NiPd3 in I4/mmm, (100) surface plane, 7.6 Å film / r2SCAN meta-GGA / computed band gap 0.00 eV
Co4IrRu in Amm2, (010) surface plane, 7.8 Å film / SevenNet-0 (machine-learned potential) / surface energy 2.63 J/m²
AsHfP in P4/nmm, (100) surface plane, 14.3 Å film / HISS / work function 4.44 eV
ordered Sr0.75Ca0.25PdP in Pmm2 / r2SCAN meta-GGA / formation energy -1.12 eV per atom
ferroelectric LiTaO3 in R3c, Ru substituting for Li, 1 in 8 / HSE06 hybrid DFT (remark: doubtful: it includes the strain energy of another functional's geometry) / substitution energy 5.54 eV
F5MnRb2 in P4/mmm / r2SCAN meta-GGA / largest spin moment on one atom 3.409 μB [lab value: ordered moment 3.3 μB (for Mn, neutron powder diffraction)]
SrCa5Mg4 in P4/mmm, (110) surface, 11.1 Å film / r2SCAN meta-GGA / surface energy 0.56 J/m²
AlCo2U2 in P4/mbm, (100) surface plane, 10.5 Å film / PET-OMat-S (machine-learned potential) / surface energy 1.91 J/m²
Ti5MnRh4 in P4/mmm, (110) surface, 4.2 Å film / HSE06 hybrid DFT (remark: doubtful: it includes the strain energy of another functional's geometry) / surface energy 2.24 J/m²
Ba2BrF2I in P4mm, Te dopant on a Br site, 1 in 4 / r2SCAN+D3(BJ)-ATM / net spin moment of the cell 1 μB / largest spin moment on one atom 0.711 μB
Ga2Al3BAs6 in Cm, neutral Ga interstitial, 72-atom cell / HSE06 hybrid DFT / computed widest gap near the Fermi level 0.816 eV / computed gap between filled and empty levels 0.816 eV / net spin moment of the cell 1 μB / largest spin moment on one atom 0.072 μB
C3Cu2S3 in P-1, Si dopant on a C site (site 3 of 3), 1 in 12 / r2SCAN meta-GGA / lattice constant a 4.026 Å / lattice constant b 7.951 Å / lattice constant c 8.315 Å / mean distance from the doped site to its 2 nearest neighbours 1.804 Å / change in volume per atom 2.177 %